First-principles data

Calculations on In3GaAl2Sb6 (space group Cm, No. 8) (uniaxial [100] strain of -2.4%) with SevenNet-l3i5+D3(BJ) (machine-learned potential) yield a volume of 31.5 Å³/atom.
With SevenNet-l3i5 (machine-learned potential), we obtain for TiCuSb (space group P63/mmc, No. 194) a volume of 16.9 Å³/atom.
With MACE-MPA-0 (machine-learned potential), we obtain for HgMn2SSe2 (space group Imm2, No. 44) a volume of 26.3 Å³/atom.
Calculations on BaSrNb2O6 (space group P4/mmm, No. 123) with SevenNet-0 (machine-learned potential) yield a volume of 14.0 Å³/atom.
With GGA-PBEsol, we obtain for FeTi2S2Se2 (space group C2/m, No. 12) a volume of 15.6 Å³/atom.
Calculations on ScBi4Mn3O12 (space group C2) with PBE+U yield a volume of 13.2 Å³/atom.
Calculations on cubic perovskite YAlO3 (15 GPa) with GGA-PBEsol yield a volume of 9.3 Å³/atom. In the lab, YAlO3 (P63/mmc) at ambient pressure shows a volume of 12.34 Å³/atom (diffraction).
With PET-MAD-S 1.6+D3(BJ) (machine-learned potential), we obtain for HgPSe3 (space group C2/m, No. 12) (-1% biaxial strain parallel to (001)) a volume of 25.0 Å³/atom. In the lab, unstrained HgPSe3 (C2/c) shows a volume of 25.06 Å³/atom (diffraction).
With GGA-PBEsol, we obtain for BaSnHf2O6 (space group P4/mmm, No. 123) a volume of 14.2 Å³/atom.
Calculations on TaZrC (space group P3m1, No. 156) with r²SCAN yield a volume of 15.3 Å³/atom.
Calculations on Hf2Ta3Nb2C7 (space group I4mm, No. 107) (-2% biaxial strain parallel to (001)) with GGA-PBEsol yield a volume of 10.9 Å³/atom.
With GGA-PBEsol, we obtain for α-MoB2 (space group P6/mmm, No. 191) (-3% biaxial strain parallel to (0001)) a volume of 8.4 Å³/atom. As measured, unstrained MoB2 (P6/mmm) has a volume of 8.14 Å³/atom (diffraction).
Calculations on NbP (space group F-43m) with GGA-PBEsol yield a volume of 21.1 Å³/atom.
With GGA-PBE, we obtain for BaMnS3 (space group P63/mmc) (spins ferromagnetic) a volume of 22.4 Å³/atom.
With GGA-PBE, we obtain for cubic PbZrO3 (space group Pm-3m, No. 221) a volume of 14.6 Å³/atom. Experiment gives PbZrO3 (Pbam) a volume of 14.25 Å³/atom (300 K, diffraction).
Calculations on RbMo2O6 (space group Fd-3m, No. 227) with LDA yield a volume of 14.7 Å³/atom.
Calculations on MnWSn (space group P63/mmc, No. 194) with SevenNet-0 (machine-learned potential) yield a volume of 17.0 Å³/atom.
Calculations on SrEuTi2O6 (space group Fm-3m, No. 225) (9 GPa) with PET-OMat-S (machine-learned potential) yield a volume of 11.7 Å³/atom.
Calculations on ordered SbCl1.5Br1.5 (space group Pm, No. 6) with LDA yield a volume of 29.7 Å³/atom.
With GGA-PBEsol, we obtain for RuCoSi4 (space group R-3m) (at 1.5 GPa) a volume of 13.5 Å³/atom.
With PET-OMat-S (machine-learned potential), we obtain for In2AlP2As (space group P3m1, No. 156) a volume of 25.4 Å³/atom.
Calculations on Pd5CaSe (space group P4/mmm) with LDA yield a volume of 16.1 Å³/atom.
With GGA-PBE, we obtain for AlBN2 (space group P3m1, No. 156) a volume of 8.4 Å³/atom.
Calculations on Cu2PdSn (space group F-43m) with GGA-PBE yield a volume of 15.3 Å³/atom.
Calculations on Tl2TeCl6 (space group Fm-3m, No. 225) (-0.75% biaxial strain parallel to (001)) with SevenNet-0 (machine-learned potential) yield a volume of 30.9 Å³/atom. When unstrained Tl2TeCl6 (Fm-3m) is measured, the volume is 28.68 Å³/atom (diffraction).
With GGA-PBE, we obtain for CuO (space group P42/mmc, No. 131) (uniaxial [110] strain of +1%) a volume of 11.2 Å³/atom. Measurements on unstrained CuO (C2/c) find a volume of 10.13 Å³/atom (diffraction).
Calculations on TaSn2S3Se3 (space group P3m1, No. 156) (0.5 GPa) with optB88-vdW yield a volume of 23.6 Å³/atom.
Calculations on Li4ScNbN4 (space group P2/m, No. 10) (uniaxial [100] strain of -1%) with GGA-PBEsol yield a volume of 9.3 Å³/atom.
Calculations on PbSiCSe (space group R3m, No. 160) (2 GPa) with MACE-MPA-0 (machine-learned potential) yield a volume of 23.6 Å³/atom.
Calculations on ordered Ge0.125Si0.875C (space group Cm, No. 8) with GFN1-xTB (tight binding) yield a volume of 11.4 Å³/atom.
Calculations on ZrNiGe2 (space group Pmn21, No. 31) (+2% biaxial strain parallel to (010)) with MACE-MPA-0 (machine-learned potential) yield a volume of 16.6 Å³/atom.
With PET-MAD-S 1.6 (machine-learned potential), we obtain for TiVN2 (space group Pmm2, No. 25) (-1% biaxial strain parallel to (010)) a volume of 9.0 Å³/atom.